compound  space group  case  expt.  theory  remark  result
RhIrSb  Pnma  (001) slab  -  r²SCAN  -  surface energy 1.20 J m-2
NaGaO2  Pna21  -  -  DD-RSH-CAM with spin-orbit coupling  -  computed band gap E$_g$ 6.96 eV
NaAg3Ge2O6  P6322  gap: HSE06, wavelength: 589, thickness: 500  -  an independent-particle absorption spectrum (r2SCAN, shifted to HSE06's gap)  -  computed blueshift of the optical absorption onset from the electronic band gap 1.58 eV; refractive index at 589 nm 2.32; optical birefringence at 589 nm 0.056
Ti3In2N  R3m  -  -  r²SCAN  -  ΔH$_f$ -0.69 eV/atom
Zr$_2$N$_2$Se  Immm  -  -  HSE06  -  magnetization M 0.00 μB per atom
La$_5$YSc$_4$Al$_5$SiO$_{23}$N  C2  -  -  HSE06  -  computed band gap E$_g$ 3.96 eV
Na$_2$CaCl$_4$  Pbam  (110) slab  -  r²SCAN  -  surface energy 0.27 J m-2
molybdenum tetrasulfide (MoS$_4$)  I4/mcm  -  -  r2SCAN+rVV10  -  magnetization M 0.00 μB per atom
InSi$_{23}$  Pm-3n  (111) slab  -  r²SCAN  on the Si side of (111), nearest to Si  E$_a$(H$_2$(g) dissociative adsorption, r2SCAN) 0 eV; r2SCAN saddle-point energy for H$_2$ dissociation 0.00 eV
Hf$_5$Ge$_3$  P6$_3$/mcm  (0001) slab  -  r²SCAN  -  vacuum work function 3.44 eV
barium cerium oxide (BaCeO$_3$)  Pnma  -  density = 6.355 g/cm³ (perovskite type, X-ray cell volume)  r2SCAN+U  -  ρ$_{calc}$ 6.30 g cm⁻³; formation energy with respect to competing phases -39 meV atom⁻¹
FeNi$_7$N  Pmma  -  -  r²SCAN  -  B$_0$ 204 GPa
Sc$_2$SiAs  Cmcm  -  -  r²SCAN  -  magnetization M 0.00 μB per atom
Nb$_2$WB$_2$  P4/mbm  O$_\text{i}$ defect  -  r²SCAN  -  binding energy (BE) of one additional O atom 0.54 eV; effective volume of one added oxygen atom 6.9 Å³; total magnetic moment of the cell with one extra O atom relative to the pristine cell 0.00 μ_B
CuSc$_5$S$_8$  F-43m  -  -  r²SCAN  -  ρ$_{calc}$ 3.06 g cm⁻³; formation energy with respect to competing phases 40 meV atom⁻¹; energy of cohesion 5.36 eV/atom
Sc$_6$GeSe$_5$  C2/m  neutral V$_\text{Se}$ defect  -  r²SCAN  -  total magnetic moment difference (cell with one vacancy minus perfect cell) 0.00 μ_B
Ta$_6$In$_3$C$_4$  R3m  -  -  r²SCAN  -  computed band gap E$_g$ 0.00 eV
Na$_3$LiDy$_4$Pd$_{24}$O$_{32}$  Imm2  -  -  r²SCAN  -  ΔH$_f$ -1.28 eV/atom
Ra$_2$Pt  P-3m1  -  -  r2SCAN+rVV10  -  magnetization M 0.00 μB per atom
NbSb2O5Cl  P-1  O vacancy  -  the study of a defect in HSE06 (with r2SCAN+rVV10's lattice and size correction)  -  donor ionisation energy E$_C$ − E$_D$ calculated with HSE06 0.75 eV; depth of the deepest O vacancy level from the nearest band edge (HSE06) 0.75 eV
zirconium(IV) telluride (ZrTe$_2$)  Fd-3m  -  ZrTe2 (P-3m1): formation enthalpy = -294.1 kJ/mol (powder, 298.15 K, fluorine combustion calorimetry)  r2SCAN+D4  -  ΔH$_f$ -1.04 eV/atom
Th$_2$CN  R-3m  -  -  HSE06  -  ρ$_{calc}$ 11.20 g cm⁻³; formation energy with respect to competing phases -4 meV atom⁻¹
Cu$_2$WTe$_4$  P-42c  -  -  r2SCAN+rVV10  -  ρ$_{calc}$ 6.99 g cm⁻³; formation energy with respect to competing phases 46 meV atom⁻¹; energy of cohesion 3.85 eV/atom
Cr3Si-type Ti$_3$Pt  -  double counting: fixed, kelvin: 600  Ti3Pt (A15, Pm-3n): band gap = 0 eV (a metal, no gap)  r2SCAN+DMFT at 600 K with a fixed double counting, paramagnetic  -  gap in the paramagnetic DMFT spectral function 0.0 eV; DMFT mass enhancement 1.20